| Crystal | Symmetry | Case | Theory | Result | lab value |
|---|---|---|---|---|---|
| hexagonal ZnTe | No. 181 | Pb atom occupying a Zn lattice site, 1/12 substitution | r²SCAN | lattice parameter a 4.319 angstrom; lattice parameter c 9.945 angstrom; average nearest-neighbor distance at the 4-coordinate dopant site 3.075 angstrom; relative change in volume per atom 3.816 % | - |
| Hf2Pt2GaBi | I-42d | - | r²SCAN | lattice parameter a 6.331 angstrom; lattice parameter c 12.60 angstrom; theoretical density 13.50 g/cc; nearest-neighbor distance averaged over all atoms 2.672 angstrom; minimum nearest-neighbour distance 2.640 angstrom | - |
| orthorhombic B$_4$P$_2$AsSb | No. 25 | Ga atom occupying a B lattice site (next to 2 P and 2 Sb), 1/16 substitution | r²SCAN | lattice parameter a 3.401 angstrom; cell parameter along the b axis 6.847 angstrom; lattice parameter c 4.846 angstrom; average nearest-neighbor distance at the 4-coordinate dopant site 2.341 angstrom; relative change in volume per atom 3.633 % | - |
| TaNb5As2P4 | P1 | - | r²SCAN | lattice parameter a 3.373 angstrom; cell parameter along the b axis 3.376 angstrom; lattice parameter c 17.52 angstrom | - |
| tetragonal V$_4$W$_3$ | No. 139 | - | r²SCAN | lattice parameter a 3.070 angstrom; lattice parameter c 21.30 angstrom | - |
| MnRhSi | Pnma | Au substituting for Rh, 1 in 8 | r²SCAN | lattice parameter a 6.194 angstrom; cell parameter along the b axis 3.790 angstrom; lattice parameter c 7.210 angstrom; average nearest-neighbor distance at the 4-coordinate dopant site 2.487 angstrom; relative change in volume per atom 1.376 % | - |
| tetragonal Ca$_2$Pt$_3$PdAl$_4$ | No. 115 | Au atom occupying a Pt lattice site (4-fold site), 1/12 substitution | r²SCAN | lattice parameter a 4.317 angstrom; lattice parameter c 10.10 angstrom; average nearest-neighbor distance at the 4-coordinate dopant site 2.557 angstrom; relative change in volume per atom 0.568 % | - |
| full-Heusler Co$_2$FeAl | - | Ag atom occupying a Co lattice site, 6.25% Ag doping | r²SCAN | lattice parameter a 5.715 angstrom; average nearest-neighbor distance at the 8-coordinate dopant site 2.575 angstrom; relative change in volume per atom 3.022 % | - |
| trigonal InGaPSb | No. 156 | Te atom occupying a Sb lattice site, 1/9 substitution | r²SCAN | lattice parameter a 4.271 angstrom; lattice parameter c 6.977 angstrom; average nearest-neighbor distance at the 4-coordinate dopant site 2.796 angstrom; relative change in volume per atom 1.242 % | - |
| RhAgF6 | R-3 | Cu substituting for Ag, 1 in 4 | r²SCAN | lattice parameter a 4.992 angstrom; lattice parameter c 14.24 angstrom; average nearest-neighbor distance at the 6-coordinate dopant site 1.996 angstrom; relative change in volume per atom -3.838 % | - |
| tetragonal YbBi$_2$O$_4$I | No. 123 | - | r²SCAN | lattice parameter a 3.890 angstrom; lattice parameter c 9.716 angstrom | a = 3.875, c = 9.548 Å (diffraction) |
| Ti3GaO | Cmcm | - | r²SCAN | lattice parameter a 3.104 angstrom; cell parameter along the b axis 10.51 angstrom; lattice parameter c 8.237 angstrom | a = 3.095, b = 10.644, c = 8.321 Å (on the paper's own axes) |
| orthorhombic TiIrSi | No. 62 | - | r²SCAN | lattice parameter a 6.263 angstrom; cell parameter along the b axis 3.855 angstrom; lattice parameter c 7.208 angstrom | - |
| Cd3Zn3S2Se4 | Cm | Hg substituting for Zn (site 2 of 3), 1 in 9 | r²SCAN | lattice parameter a 15.32 angstrom; cell parameter along the b axis 4.121 angstrom; lattice parameter c 9.824 angstrom; average nearest-neighbor distance at the 4-coordinate dopant site 2.646 angstrom; relative change in volume per atom 1.438 % | - |
| monoclinic IrPd$_3$Ge$_2$Si$_2$ | No. 6 | Sn atom occupying a Ge lattice site (site 1 of 2), 1/8 substitution | r²SCAN | lattice parameter a 5.633 angstrom; cell parameter along the b axis 3.535 angstrom; lattice parameter c 6.233 angstrom; average nearest-neighbor distance at the 8-coordinate dopant site 2.708 angstrom; relative change in volume per atom 1.486 % | - |
| rock-salt ScSe | - | - | r²SCAN | lattice parameter a 5.460 angstrom | a = 5.398 Å (NaCl type, 298 K) |